How well do first-principles methods describe RbNa2Fe3(P2O7)2Cl (C2/c)?

Volume: calculated: r2SCAN+U 13 Å³/atom | experiment: 12.99 Å³/atom (293 K, diffraction)